Computed values

RuAl₃ (Pmmn, orthorhombic), on the lattice of AgAl3 by HSE06 hybrid DFT -> density of states N(E) averaged over approximately EF ± 0.2 eV 0.471 states/eV per atom
CaFe2As2 (P-3m1) by rev-vdW-DF2 (remark: not the ground state; doubtful: it includes the strain energy of another functional's geometry) -> heat of formation -0.42 eV per atom
Ti4TaNbMo6 (Cm) by r2SCAN meta-GGA -> heat of formation -0.13 eV per atom
BePd₂ (I4/mmm, tetragonal) by LAK -> density of states N(E) averaged over approximately EF ± 0.2 eV 0.309 states/eV per atom, average vF 8.458 10⁵ m/s
PbCdSSe (C2/m, monoclinic) by DFT-LDA (remark: without LO-TO splitting) -> ω_max(Γ) 209 cm^-1
HfZrO4 (I-4m2) by DFT (PBEsol) (remark: doubtful: two programs disagree under PBEsol) -> directionally averaged lattice thermal conductivity κL at 300 K 14.10 W/m·K, κph(300 K) perpendicular to the c axis 17.61 W/m·K, c-axis lattice thermal conductivity at 300 K 7.074 W/m·K, mean κ_lat of the monoisotopic crystal at T = 300 K 14.20 W/m·K
Pt₂PdSn (P4/mmm, tetragonal) by MACE-MPA-0 (machine-learned potential) -> bulk modulus K 182 GPa
CsCl-type IrAl by HSE06 hybrid DFT -> heat of formation -1.17 eV per atom [observed: formation enthalpy -185.5 kJ/mol, or -0.9613 eV/atom (powder, direct synthesis calorimetry)]
Be2CdHgSe4 (I-4) by r2SCAN meta-GGA -> static k value 11.9
Rb₂HOBr (P2₁/m, monoclinic), -0.5% uniaxial strain along [001] by HSE06 hybrid DFT -> calculated energy band gap 5.00 eV
ordered Ga₀.₂Sc₀.₆In₀.₂N (Imm2, orthorhombic) by DFT (PBEsol) -> lowest zone-center optical phonon frequency (negative if imaginary) 25.21 cm^-1
In₂Al₄AsSb₅ (P3m1, trigonal), on the lattice of Ga2Al4AsSb5 by r2SCAN meta-GGA -> calculated lowest direct bandgap 0.303 eV
Sc₄Au₃In (R3̄m, rhombohedral) by DFT (PBEsol) -> density of states N(E) averaged over approximately EF ± 0.2 eV 0.814 states/eV per atom
SrMgZnGa2 (I-4m2), +1.5% biaxial strain in the (110) plane by r²SCAN+SOC -> cell volume per atom 22.4 Å³/atom
V₁₀CrMo (C2/m, monoclinic) by DFT (PBEsol) (remark: doubtful: it relaxed to a cell whose proportions differ from the given one's by over 8%) -> longitudinal wave velocity of the polycrystalline aggregate 6.168 km/s, polycrystalline transverse sound velocity 2.485 km/s, Debye temperature ΘD from the average sound velocity 356.7 K
SnPb₃Te₄ (Pm3̄m, cubic) by HSE06 hybrid DFT -> mass density 7.636 g/cm3, mean NN distance 3.239 Å, length of lattice vector a 6.479 Å, average nearest-neighbor distance around Pb (CN = 6) 3.239 Å, average nearest-neighbor distance around Sn (CN = 6) 3.239 Å
SrMg₂N₂ (P3̄m1, trigonal) by OFR2 -> calculated lowest direct bandgap 2.034 eV
Cs2KBr3 (P-3m1) by rSCAN (remark: doubtful: it includes the strain energy of another functional's geometry) -> heat of formation -2.05 eV per atom
LiMgHgP (F-43m) by r2SCAN meta-GGA -> effective mass of electrons 0.15 m₀
NaO₂Cl (C2/c, monoclinic), -0.5% uniaxial strain along [001] by DFT (PBEsol) -> static k value 4.8
B1 BaO by DFT (PBEsol) -> bulk modulus K 78 GPa [observed: bulk modulus 74.06 GPa (298 K, isothermal)]
TaTiMn (Imma, orthorhombic) by DFT (PBEsol) (remark: doubtful: it relaxed to a cell whose proportions differ from the given one's by over 8%) -> density of states N(E) averaged over approximately EF ± 0.2 eV 0.724 states/eV per atom, Hill shear modulus 82.58 GPa, VRH Young's modulus 218.8 GPa, polycrystalline Poisson's ratio ν (Hill average) 0.325, longitudinal wave velocity of the polycrystalline aggregate 5.425 km/s, polycrystalline transverse sound velocity 2.765 km/s
LaNbO₄ (P2/c, monoclinic) by r2SCAN meta-GGA (remark: without LO-TO splitting) -> ω_max(Γ) 789 cm^-1 [observed: LaNbO4 (C2/c): highest zone-centre phonon 803 cm⁻¹ (at room temperature, by Raman spectroscopy, on a polycrystal)]
wolframite-type InNbO₄ by HSE06 hybrid DFT -> cell volume per atom 12.0 Å³/atom [observed: volume 11.96 Å³/atom (diffraction)]